Calculated properties

| formula | space group | case | experiment | theory | remark | result |
|---|---|---|---|---|---|---|
| monoclinic NaNiO2 | - | - | ordered moment 1 μB (monoclinic Jahn-Teller distorted layered structure, powder, for Ni, neutron diffraction) | DFT-r2SCAN | the magnetic order is undecided | largest atomic moment 0.83 μB; magnetisation 0.30 T; lead of parallel spins over the best other order 0.0 meV per magnetic atom |
| rhombohedral La4Hf3O12 | R-3, No. 148 | - | - | DFT-PBE | - | formation energy -3.5 eV per atom |
| tetragonal ScZr2Si2 | P4/mbm, No. 127 | - | - | DFT-r2SCAN | - | calculated band gap 0.0 eV |
| tetragonal NpCuPO | P4/nmm, No. 129 | - | - | DFT-r2SCAN | - | largest atomic moment 2.82 μB; magnetisation 0.00 T; size of the spin polarisation at Fermi level 0.0 %; lead of parallel spins over the best other order -11 meV per magnetic atom |
| cubic TiTa3C4 | Pm-3m, No. 221 | - | - | DFT-r2SCAN | - | net magnetic moment 0.0 μB per atom |
| monoclinic HgAuSF | C2/c, No. 15 | - | - | r²SCAN+D4 | - | density 8.94 g/cm³; energy above competing phases 37 meV/atom |
| NdSBr | P21/c | - | - | DFT-r2SCAN | 4f moments left out | net magnetic moment 0.0 μB per atom |
| orthorhombic MgVF4 | Cmmm, No. 65 | - | - | r²SCAN+U | - | density 3.58 g/cm³; energy above competing phases 5 meV/atom |
| monoclinic Sr2Pm4H2O7 | C2/m, No. 12 | - | - | DFT-HSE06 | 4f levels left out | calculated band gap 4.1 eV |
| orthorhombic Na2BeCl4 | Cmcm, No. 63 | - | - | DFT-PBE | - | calculated band gap 4.9 eV |
| Ti2NH | I41/amd | - | - | DFT-r2SCAN | - | formation energy -1.2 eV per atom |
| hexagonal Sc2PtAl3 | P63/mmc, No. 194 | - | - | DFT-r2SCAN | - | largest atomic moment 0.31 μB; magnetisation 0.12 T; size of the spin polarisation at Fermi level 57 %; lead of parallel spins over the best other order 8 meV per magnetic atom |
| hexagonal MoBr3 | P63/mcm, No. 193 | - | density 4.89 g/cm³ (hexagonal, 298 K) | r²SCAN+U+rVV10 | - | density 4.66 g/cm³; energy above competing phases 30 meV/atom |
| tetragonal KLiTe | P4/nmm, No. 129 | - | - | HSEsol | - | calculated least direct gap 3.30 eV; calculated band gap with spin-orbit coupling 3.02 eV; density 3.31 g/cm³; energy above competing phases -59 meV/atom |
| tetragonal AgBiOSe | P4/nmm, No. 129 | - | - | r²SCAN+rVV10 | - | net magnetic moment 0.0 μB per atom |
| Sc2S2ICl | Pmm2 | - | - | r²SCAN+D3 | - | net magnetic moment 0.0 μB per atom |
| KC4N3 | P-6m2 | - | - | DFT-r2SCAN | - | net magnetic moment 0.0 μB per atom |
| orthorhombic La2Ru2Rh3B4 | Fmmm, No. 69 | - | - | DFT-r2SCAN | - | formation energy -0.7 eV per atom |
| orthorhombic Be2MnO3 | Pca21, No. 29 | - | - | r²SCAN+U+rVV10 | the magnetic order is undecided | net magnetic moment 0.0 μB per atom |
| RbSnCl3 | P63mc | no spin | - | DFT-r2SCAN | - | volume 53 Å³ per atom |
| monoclinic Li2NiF5 | C2/m, No. 12 | transition: Néel | - | r²SCAN+U fit to orders | - | Curie-Weiss temperature by the fit to orders -308 K; magnon bandwidth by the fit to orders 154 meV; magnon speed by the fit to orders 92.0 km/s |
| rhombohedral CaPb2Sb2 | R-3m, No. 166 | - | - | DFT-HSE06 | - | calculated band gap 0.0 eV |
| trigonal LaAlSiO5 | P31, No. 144 | - | - | DFT-r2SCAN | - | formation energy -3.4 eV per atom |
| orthorhombic CaYRu2O6 | Imm2, No. 44 | double counting: following, kelvin: 600 | - | PBEsol+DMFT at 600 K, paramagnetic | - | paramagnet's gap by DMFT 0.0 eV; mass enhancement by DMFT 2.1; electronic heat capacity coefficient γ by DMFT, per formula unit 67.2 mJ/(mol K²); paramagnet's largest lasting local moment along one axis by DMFT 0.9 μB; largest instantaneous local moment along one axis by DMFT 1.63 μB |